Within rev-vdW-DF2, a 2D sheet of 2H-WS2 [P6_3/mmc, no. 194] (3L) is found to have an IP of 5.4 eV. When WS2 (R3m) is measured, the ionisation energy is 5.74 eV (film, 1 layer).

Within r2SCAN+D3(BJ), In2SeS [P6_3mc, no. 186] is found to have a computed band gap of 1.1 eV.

The (11-20) facet of CuZnO2 [P3m1, no. 156] (d_slab = 6.4 Å) was studied in DFT-PBEsol, where its DOS near EF (about ±0.2 eV) equals 0.617 states/eV per atom.

Within rSCAN, AsP3 [Cm] (remark: doubtful: it includes the strain energy of another functional's geometry) is found to have an E_f of 0.1 eV per atom.

Within SevenNet-0 (machine-learned potential), Bi2VSbO8 [P-1] is found to have a θD^el of 373.6 K.

Within revPBE+D3(BJ), In5GaAl2P8 [Fmm2, no. 42] (remark: doubtful: it includes the strain energy of another functional's geometry) is found to have an E_f of -0.2 eV per atom.

Within DFT (LDA), the (11-20) facet of BaPtZnGa [R3m, no. 160] (d_slab = 6.6 Å) (remark: doubtful: it includes the strain energy of another functional's geometry) is found to have a surface energy of 1.1 J m⁻².

A zirconium-on-hafnium substitution (Zr_Hf) in HfMoC2 [P-3m1, no. 164] (site fraction 1/9) was studied in DFT-PBE, where its DOS near EF (about ±0.4 eV) equals 0.417 states/eV per atom.

Within DFT-PBE, the (110) surface of HfNbC2 [P4/mmm] (6.9 Å film) is found to have a vacuum work function of 3.3 eV.

Within vdW-DF-cx, WMoS3Se [Pm, no. 6] (remark: doubtful: it includes the strain energy of another functional's geometry) is found to have an E_f of -1.0 eV per atom.

Within PET-OMat-S (machine-learned potential), Fe4Ni [C2/m, no. 12] is found to have a volume of 11 Å^3/atom.

Within DFT (r2SCAN), a silicon-on-nitrogen substitution (Si_N) in ScGaN2 [R-3m, no. 166] (site fraction 1/14) (remark: doubtful: the moment doesn't fit the electron count, so bands are partly filled on this k-mesh) is found to have a net spin magnetic moment per cell of 0.781 μB and a largest single-site spin moment (m_max) of 0.133 μB.

The (010) surface of TiAl2 [Cmmm] (6.0 Å film) was studied in DFT-PBEsol, where its nearest-neighbor distance averaged over all atoms equals 2.719 Å, its geometric slab thickness excluding atomic radii equals 4.185 Å and its minimum distance between any two atoms equals 2.674 Å.

A neutral Pd-on-Ge antisite in SrPd2Ge2 [I4/mmm] (25-atom cell) was studied in DFT-PBE, where its average outward relaxation of the first-neighbor shell around the defect equals 0.126 Å and its largest displacement of a host atom equals 0.150 Å.

The neutral tellurium vacancy (V_Te) (site 7 of 7) in WMo3SeTe7 [P3m1, no. 156] (36-site supercell) was studied in r2SCAN+rVV10, where its computed largest gap near EF equals 0.422 eV and its computed electronic gap between occupied and empty levels equals 0.422 eV.

Within LAK, the (001) facet of GeO2 [I4_1/amd, no. 141] (d_slab = 11.4 Å) (remark: doubtful: it includes the strain energy of another functional's geometry) is found to have a surface energy of 1.9 J m⁻².